Computed values

## NaThCuS3 (Cmcm)
PBEsol results
elastic Debye temperature θ$_D$: 221.2 K

## SiGe (P21/m), +2.4% biaxial strain in the (001) plane, other dimensions held
PBEsol results
strain energy per atom: 14.77 meV per atom
avg. in-plane stress (+ = tension): 4.393 GPa

## Al$_7$GaAs$_8$ (P$\bar{4}$m2), (001) biaxial strain, ε = +2%
PBEsol results
strain energy per atom: 5.912 meV per atom
avg. in-plane stress (+ = tension): 2.030 GPa

## TiIr3O8 (Cmmm), +2% uniaxial strain along [001], other dimensions held
PBEsol results
average distance from each atom to its closest neighbor: 1.973 Å
minimum distance from Ti to its nearest neighbors: 1.972 Å
largest Ti–ligand distance in the first coordination shell: 1.979 Å

## manganese telluride (P6$_3$/mmc), uniaxially strained by +1% along [11$\bar{2}$0]
PBEsol results
remark: not the ground state; doubtful
volume: 20.9 Å3/atom
lab value: unstrained MnTe (Fm-3m): volume 26.73 Å³/atom (diffraction)

## AgBa$_2$Sb (Fm$\bar{3}$m), (001) biaxial strain, ε = +3%
PBE+D3 results
remark: doubtful
softest optical mode frequency at q = 0 (negative if unstable): 61.80 cm^-1

## Cu7In3 (C2), +2% uniaxial strain along [010], other dimensions held
PBE results
density of states within about 0.2 eV of the Fermi energy: 0.273 states/eV per atom
strain energy per atom: 1.211 meV per atom

## Cu$_3$Ni (Pm$\bar{3}$m)
r2SCAN results
longitudinal wave velocity of the polycrystalline aggregate: 5.242 km s⁻¹
polycrystalline transverse sound velocity: 2.483 km s⁻¹
elastic Debye temperature θ$_D$: 372.2 K

## GaB$_2$N$_2$P (P3m1)
r2SCAN results
elastic stiffness constant C$_{13}$: 80.53 GPa
elastic stiffness constant C$_{33}$: 546.6 GPa
elastic stiffness constant C$_{44}$: 139.2 GPa
ν$_{VRH}$: 0.270
empirically estimated Vickers hardness: 17.44 GPa
longitudinal wave velocity of the polycrystalline aggregate: 9.280 km s⁻¹

## AlInSbAs (P3m1)
r2SCAN results
formation energy: -0.31 eV/atom

## hafnium nitride (P6$_3$/mmc), under biaxial strain of +3% in the (0001) plane, other dimensions fixed
PET-MAD-S 1.6 (machine-learned potential) results
strain energy per atom: 31.57 meV per atom
avg. in-plane stress (+ = tension): 14.06 GPa

## Nb$_5$TaN$_6$ (Imm2), uniaxially strained by -2% along [001]
PBEsol results
computed E$_g$: 0.00 eV

## Ge$_7$Sn (P3m1), under biaxial strain of +3% in the (0001) plane, other dimensions fixed
PBEsol+SOC results
computed E$_g$: 0.00 eV
lab value: Ge7Sn (alloy, Fd-3m): band gap 0.49 eV (film, 4 K, photoluminescence peak)

## sodium bismuthate (R3c), R3c symmetry prior to optimization
LDA results
CBM effective mass: 0.52 m_0

## Ni$_3$IrSi$_4$ (Pm)
r2SCAN results
remark: doubtful: it includes the strain energy of another functional's geometry
formation energy: -0.55 eV/atom

## ZnAgLuP$_2$ (P3m1)
LDA results
remark: doubtful: the gap is so narrow that the bands may be inverted
CBM effective mass: 0.34 m_0

## Sn$_2$InAuLi$_4$ (R$\bar{3}$m)
PET-MAD-S 1.6 (machine-learned potential) results
formation energy: -0.39 eV/atom

## MgAlSe2I (P2/m)
PET-MAD-S 1.6 (machine-learned potential) results
formation energy: -0.88 eV/atom

## BiSbTe3, sheet
PET-OMat-S+D3(BJ) (machine-learned potential) results
mean in-plane stiffness (2D Young's modulus): 44.60 N/m

## GeSi$_3$ (P3m1), P = 1.5 GPa
PBEsol results
volume: 20.3 Å3/atom

## NbWO$_4$ (Cmmm), with the lattice vectors of WVO$_4$
PBE results
average distance from each atom to its closest neighbor: 1.947 Å
average nearest-neighbor distance at the 6-coordinate Nb site: 2.006 Å

## Ti$_3$HfO$_8$ (C2/m)
CHGNet 0.3.0 (machine-learned potential) results
volume: 11.2 Å3/atom

## WSiC2 (P-4m2)
PBEsol results
remark: without LO-TO splitting
maximum zone-center phonon frequency (no LO-TO splitting): 720 cm^-1

## VTiO$_4$ (Pmn2$_1$)
PBE results
net magnetization: 0.17 μB/atom